DFT results

The (001) surface of MoSi2-type Ti2Zn (I4/mmm) (10.7 Å film) was studied in DFT (r2SCAN), where its work function equals 4.0 eV.

Within DFT-PBE, a (010) slab of monoclinic ZrO2 (5.2 Å film) is found to have an ionization energy of 3.9 eV.

monoclinic Na5Cl3Br2 (C2/m) was studied in DFT (r2SCAN) (remark: doubtful: it includes the strain energy of another functional's geometry), where its formation energy equals -2.0 eV/atom.

monoclinic Si2CGe (Cm) was studied in DFT (LDA), where its density of states within about 0.2 eV of the Fermi level equals 0.134 states/eV per atom.

Within PBE+D3(BJ), trigonal HfTiS2Se2 (P-3m1) is found to have a lattice constant a of 3.539 Å and a lattice constant c of 11.58 Å.

rhombohedral Al4Hf2C5 (R-3m) was studied in DFT-PBE, where its lattice constant a equals 3.330 Å and its lattice constant c equals 40.97 Å.

Within SCAN, tetragonal PtNi3Si4 (P4mm) is found to have a density of states within about 0.4 eV of the Fermi level of 0.269 states/eV per atom.

A neutral C vacancy (site 1 of 2) in 4H-SiC (P63mc) (32-atom cell) was studied in HSE06@PBE, where its computed widest gap near the Fermi level equals 1.402 eV and its computed gap between filled and empty levels equals 0.312 eV. When undoped SiC (4H, P63mc) is measured, the band gap is 3.2 eV (scanning tunnelling spectroscopy).